DFT results

As measured, PbBr2 (Pnma) has an optical gap of 3.97 eV (8 K, polarized reflectance). Calculations on cotunnite-type plumbous bromide with B3LYP yield a theoretical smallest direct band-gap energy E_g,dir of 4.40 eV.
Calculations on orthorhombic indium monoiodide (Cmcm) (using the r2SCAN-rVV10 relaxed structure) with G0W0@HSE06 yield a theoretical bandgap of 1.9 eV.
Measurements on Y3Sc2Al3O12 (Ia-3d) find a band gap of 6.0 eV (garnet, 298 K). Calculations on YSAG (yttrium scandium aluminium garnet) (r²SCAN-relaxed geometry) with LC-ωPBE yield a theoretical smallest direct band-gap energy E_g,dir of 11.74 eV.
In experiments on Cs2CdSn3Se8 (P212121), a = 7.934, b = 12.734, c = 18.539 Å (293 K, diffraction, on the paper's own axes). Calculations on orthorhombic Cs2CdSn3Se8 (P2_12_12_1) with HSE06+D3 yield a lattice parameter a of 7.865 Å, a lattice constant b of 12.387 Å and a unit-cell edge length c of 18.320 Å.
With SCAN, we obtain for monoclinic CsInTe2 (C2/c) a lattice parameter a of 12.491 Å, a lattice constant b of 12.490 Å, a unit-cell edge length c of 18.284 Å and an interaxial angle β of 99.66 °.
Measurements on Na2ZnGe2Se6 (tetragonal) find a band gap of 2.36 eV. With G0W0@r2SCAN, we obtain for Na2ZnGe2Se6 (I4/mcm) (on the r2SCAN+rVV10 structure) a theoretical bandgap of 2.8 eV.
In the lab, GaN (P63mc) shows a formation enthalpy of -37.7 kcal/mol (N2 equilibrium pressure). With SCAN, we obtain for cubic gallium mononitride a formation enthalpy of -0.6 eV per atom.
When Bi (R-3m) is measured, the bulk modulus is 33 GPa (298 K). Calculations on α-elemental bismuth with r2SCAN+rVV10 yield a bulk modulus B_0 of 35 GPa.
Measurements on K4Si23 (Pm-3n) find a Debye temperature of 577 K (type-I clathrate). Calculations on K4Si23 clathrate with revPBE+D3 yield a longitudinal sound velocity of 7.94 km/s, a transverse elastic wave velocity of 4.77 km/s and a θ_D of 582 K.
In the lab, CsIO3 (phase not stated) shows a formation enthalpy of -526.3 kJ/mol (298 K). With revPBE, we obtain for rhombohedral caesium iodate (R3m) a formation enthalpy of -0.8 eV per atom.
With r²SCAN, we obtain for matlockite-type bismuth(III) oxyiodide an E_coh of 3.15 eV per atom.
As measured, CsLiSO4 (Pnma) has a volume of 16.25 Å³/atom (diffraction). Calculations on orthorhombic lithium caesium sulphate (Pnma) with r2SCANh yield a cell volume per atom of 16 Å3/atom.
In experiments on NaBr (Fm-3m), the C44 is 9.98 GPa (cubic, single crystal, 300 K). Calculations on B1 sodium bromide with BEEF-vdW yield a second-order elastic constant C33 of 40.0 GPa, a second-order elastic constant C44 of 10.2 GPa and a second-order elastic constant C66 of 10.2 GPa.
Experiment gives Tl3CuNb2Se12 (P21/c) a volume of 26.09 Å³/atom (175 K, diffraction). With optB88-vdW, we obtain for monoclinic Tl3CuNb2Se12 (P2_1/c) a cell volume per atom of 27 Å3/atom.
Calculations on triclinic Cs2In2(Te4O10)(TeO3)2 (P-1) (r²SCAN-relaxed geometry) with HSE06 with spin-orbit coupling yield a theoretical smallest direct band-gap energy E_g,dir of 4.39 eV.
Measurements on Zn3P2 (P42/nmc) find a band gap of 1.5 eV (300 K, direct). Calculations on alpha-trizinc diphosphide (P4_2/nmc) (r²SCAN-relaxed geometry) with G0W0@r2SCAN yield a theoretical bandgap of 1.2 eV.